{"formula": "Ca₃SbIBr₂", "sg": "P4/mmm", "xc": "GGA-PBEsol", "hole mass (harmonic mean over directions) [m_e]": 0.285, "shear modulus (Hill average) [GPa]": 19.86, "Young's modulus (Hill average) [GPa]": 49.36, "elastic constant C11 [GPa]": 74.92, "elastic constant C12 [GPa]": 8.37}
{"formula": "Ag₃Ni", "sg": "P4/mmm", "xc": "EAM (force field)", "remark": "without LO-TO splitting", "highest zone-center phonon frequency [cm⁻¹]": 207}
{"formula": "Ca₆SeS₄", "sg": "C2/m", "xc": "GGA-PBEsol", "bulk modulus [GPa]": 50}
{"formula": "PtBa₃O₄", "sg": "I4/mmm", "xc": "GGA-PBEsol", "lowest optical phonon at the zone centre (negative if imaginary) [cm⁻¹]": 15.01, "mean electronic relative permittivity": 5.658, "long-wavelength refractive index (mean over directions)": 2.379}
{"formula": "WSi", "sg": "P2₁3", "xc": "r²SCAN", "bulk modulus [GPa]": 249}
{"formula": "Cu₂RuTa", "sg": "I4/mmm", "xc": "GGA-PBEsol", "resistivity times mean free path, ρλ (mean over directions) [10⁻¹⁶ Ω m²]": 12.81, "resistivity times mean free path, ρλ (in the basal plane) [10⁻¹⁶ Ω m²]": 10.32, "resistivity times mean free path, ρλ (along c) [10⁻¹⁶ Ω m²]": 24.79, "Poisson's ratio (Hill average)": 0.348, "longitudinal speed of sound in a polycrystal [km/s]": 5.094, "transverse speed of sound in a polycrystal [km/s]": 2.460}
{"formula": "Ni₂FeMn₃", "sg": "P4/mmm", "case": "+3% (110) biaxial strain, out-of-plane dimension fixed", "xc": "GGA-PBEsol", "density of states within about 0.2 eV of the Fermi level [states/eV per atom]": 0.875, "spin polarisation near the Fermi level [%]": 9.85, "largest spin moment on one atom [μB]": 3.519, "energy relative to the unstrained cell [meV/atom]": 24.93, "mean in-plane stress, positive in tension [GPa]": 11.07}
{"formula": "HfBi₂CaO₆", "sg": "R3", "case": "(0001) plane strained biaxially by -1.2%", "xc": "LDA", "theoretical smallest direct gap [eV]": 3.283}
{"formula": "TaZnN₂", "sg": "P4/mmm", "xc": "r²SCAN", "theoretical band gap [eV]": 0.00}
{"formula": "ordered ScIn₀.₅Ga₀.₅O₃", "sg": "P-3m1", "xc": "QSGW", "theoretical band gap [eV]": 4.95}
{"formula": "Si", "sg": "Ia-3", "case": "pressure: 8 GPa", "xc": "SG4", "volume [Å³ per atom]": 16.4, "measured": "Si (Ia-3) at ambient pressure: volume = 18.26 Å³/atom (diffraction)"}
{"formula": "Mg₂CdSeTe₂", "sg": "C222", "xc": "vdW-DF", "mean electron effective mass [electron masses]": 0.10}
{"formula": "W2MoC3", "sg": "Cm", "xc": "GGA-PBEsol", "volume [Å³ per atom]": 10.2}
{"formula": "GaAl3P3As", "sg": "R3m", "xc": "r²SCAN", "lattice constant a [Å]": 3.905, "lattice constant c [Å]": 38.26, "density [g/cm³]": 3.141, "mean distance to the nearest neighbour [Å]": 2.377}
{"formula": "Sr₂OI₂", "sg": "Ibam", "xc": "r2SCAN+D4", "remark": "without LO-TO splitting", "highest zone-center phonon frequency [cm⁻¹]": 454}
{"formula": "double perovskite NbLuBa₂O₆", "xc": "BEEF-vdW", "remark": "without LO-TO splitting", "highest zone-center phonon frequency [cm⁻¹]": 769}
{"formula": "InTlK₂Cl₈", "sg": "I-4", "xc": "r2SCAN+D3(BJ)-ATM", "theoretical band gap [eV]": 3.05}
{"formula": "Ca₂TeCl₂", "sg": "P-3m1", "xc": "WC", "mean electron effective mass [electron masses]": 0.52}
{"formula": "AlAgSe₂", "sg": "P-4m2", "xc": "HSE", "theoretical band gap [eV]": 1.81, "measured": "AlAgSe2 (chalcopyrite, I-42d): band gap = 2.55 eV"}
{"formula": "ordered Ba₀.₂₅Sr₀.₇₅O", "sg": "Pm-3m", "case": "(001) plane strained biaxially by +2%", "xc": "optB88-vdW", "remark": "without LO-TO splitting", "highest zone-center phonon frequency [cm⁻¹]": 323}
{"formula": "MgHgSe2", "sg": "I-42d", "xc": "DD-r2SCANH", "theoretical band gap [eV]": 2.00}
{"formula": "CoZrGe₂Si₂", "sg": "R3m", "case": "at the lattice parameters of TiCoGe₂Si₂", "xc": "r²SCAN", "resistivity at 300 K [μΩ cm]": 17.4}
{"formula": "TiTa₂CN₂", "sg": "Ama2", "xc": "SevenNet-l3i5 (machine-learned potential)", "shear modulus (Hill average) [GPa]": 107.0, "Young's modulus (Hill average) [GPa]": 281.7, "Poisson's ratio (Hill average)": 0.317, "longitudinal speed of sound in a polycrystal [km/s]": 6.041, "transverse speed of sound in a polycrystal [km/s]": 3.127, "elastic Debye temperature [K]": 463.3}
{"formula": "YZn3As3", "sg": "P63/mmc", "xc": "GGA-PBEsol", "volume [Å³ per atom]": 20.8}